| formula | symmetry | system | lab value | theory | remark | result |
|---|---|---|---|---|---|---|
| MgDy | Pm-3m | - | ordered moment = 6 μB (powder, for Dy, neutron diffraction) | GGA-PBEsol | - | density of states within about 0.2 eV of the Fermi energy 8.619 states/eV per atom; average Fermi velocity 0.441 10⁵ m/s; spin polarization around the Fermi energy -85.82 %; maximum spin magnetic moment on a single atom 4.649 μB |
| rock-salt LaS(001) | - | 8.7 Å thin film | - | GGA-PBEsol | - | density of states within about 0.2 eV of the Fermi energy 0.377 states/eV per atom |
| bcc Fe | Im-3m | (111) surface, 6.6 Å film | - | GGA-PBEsol | - | density of states within about 0.2 eV of the Fermi energy 1.139 states/eV per atom; spin polarization around the Fermi energy -25.30 %; maximum spin magnetic moment on a single atom 2.883 μB |
| Ta2NbC3 | I4/mmm | (001) surface, 20.2 Å film | - | DFT-LDA | - | density of states within about 0.2 eV of the Fermi energy 0.313 states/eV per atom |
| GeSi2C2Sn | P3m1 | - | - | PBE+D3(BJ) | - | density of states within about 0.2 eV of the Fermi energy 0.129 states/eV per atom |
| AgCu2Sn | - | (100)-oriented slab, thickness: approx. 9 Å, indexing: ordered cell, substitution: Ta for outermost Sn | - | GGA-PBE | - | density of states within about 0.2 eV of the Fermi energy 0.658 states/eV per atom |
| PtSn2Zn(10-10) | P-3m1, no. 164 | 3.8 Å thin film | - | GGA-PBE | - | density of states within about 0.2 eV of the Fermi energy 0.654 states/eV per atom |
| Au | - | (111)-oriented slab, slab thickness of about 12 Å | - | GGA-PBEsol | - | density of states within about 0.2 eV of the Fermi energy 0.303 states/eV per atom |
| SbSe3 | P4/mmm | (100) surface, 8.7 Å film | - | r²SCAN | - | density of states within about 0.2 eV of the Fermi energy 0.438 states/eV per atom |
| TiW4(100) | C2/m, no. 12 | 6.5 Å thin film | - | WC | - | density of states within about 0.2 eV of the Fermi energy 1.248 states/eV per atom |
| NTb | Fm-3m, no. 225 | - | - | GGA-PBE | doubtful | density of states within about 0.2 eV of the Fermi energy 1.038 states/eV per atom; spin polarization around the Fermi energy -93.47 % |
| WMoN | I41md | (110) surface, 4.5 Å film | - | r²SCAN | - | density of states within about 0.2 eV of the Fermi energy 0.901 states/eV per atom |